Task: estimate the HSE06@PBE result for SnZnSi2O6 (C2/c, No. 15) (+2.25% (100) biaxial strain, out-of-plane dimension fixed).
Answer: theoretical bandgap energy 4.3 eV

Q: What does PBEsol give for Ti4MoN5 (C2/m) (-2% biaxial strain in the (001) plane)?
A: The theoretical bandgap energy is 0.0 eV.

Experimentally, CdTe (F-43m) has a band gap of 1.44 eV (cubic, direct).
Q: What does HSEsol give for zinc-blende CdTe (F-43m)?
A: The theoretical bandgap energy is 1.3 eV.

Task: estimate the PBE result for Sc2GaAlO6 (Cm) (at 7.5 GPa).
Answer: theoretical bandgap energy 4.1 eV

As measured, unstrained TiSi (Pnma) has a band gap of 0 eV (metallic, no gap).
Q: What does PBE give for B27 titanium monosilicide ((010)-plane biaxial strain: -1.5%)?
A: The theoretical bandgap energy is 0.0 eV.

Q: What does PBE0@PBE give for Mo4S4SeTe3 (Pm) (+1% biaxial strain in the (001) plane)?
A: The theoretical bandgap energy is 1.8 eV.

Q: What does HSEsol give for tungsten trisulfide (WS3) (P4/nmm, No. 129)?
A: The theoretical bandgap energy is 0.0 eV.

When MgZnO2 (alloy, P63mc) is measured, the band gap is 4.5 eV (film).
Q: What does HSE06@PBE give for MgZnO2 (R-3m) (+2.4% biaxial strain in the (0001) plane, other dimensions held)?
A: The theoretical bandgap energy is 4.1 eV.